Simulation summary

r2SCAN+U+rVV10 gives V3O5F in Pmn2_1 a volume of 10.1 Å³ per atom. r2SCAN predicts that Tl3SeF in Cmcm has a volume of 27.4 Å³ per atom. r2SCAN gives Mg(BrO3)2 in R-3 a volume of 15.0 Å³ per atom. r2SCAN predicts that YCuTe2 in P3m1 has a volume of 28.2 Å³ per atom. r2SCAN gives LaI3 in Cmcm a volume of 41.5 Å³ per atom. PBE predicts that Fe2Ir2Al in I4/mmm has a volume of 13.4 Å³ per atom. r2SCAN+rVV10 predicts that GeC4F3 in P2 has a volume of 11.6 Å³ per atom. r2SCAN gives Mo3S4 in P6_3/m a volume of 18.4 Å³ per atom. As measured, Mo3S4 (R-3) has a volume of 18.99 Å³/atom (diffraction).